TiSiGe in Fdd2 (uniaxial strain ε = +1% along [100]) was studied in MACE-MPA-0 (machine-learned potential), where its average volume per atom equals 15.1 Å3/atom.
Within r2SCAN, Cd$_{4}$CsN$_{2}$As in P4/mmm is found to have an average volume per atom of 22.6 Å3/atom.
Within PET-OMAD-S (machine-learned potential), CuPdZr$_{2}$ in P4/mmm (uniaxial strain ε = -1% along [110]) is found to have an average volume per atom of 17.4 Å3/atom.
Within PET-OMat-S (machine-learned potential), Ti$_{2}$Nb$_{3}$Ta$_{2}$ in R$\bar{3}$m is found to have an average volume per atom of 17.9 Å3/atom.
Within HSE06+D3, silicon diselenide in P$\bar{3}$m1 (under biaxial strain of +1.5% in the (0001) plane) is found to have an average volume per atom of 22.1 Å3/atom. Measurements on unstrained SiSe2 (Ibam) find a volume of 28.28 Å³/atom (diffraction).
Within AM05, hexagonal germanium dioxide (uniaxial strain ε = -3% along [0001]) is found to have an average volume per atom of 13.4 Å3/atom. When unstrained GeO2 (P3221) is measured, the volume is 13.53 Å³/atom (diffraction).
Within r2SCAN, Cs4AsI in R-3m is found to have an average volume per atom of 59.1 Å3/atom.
Within r2SCAN, In$_{5}$Au$_{6}$ in C2/m (uniaxial strain ε = -3% along [100]) is found to have an average volume per atom of 21.1 Å3/atom.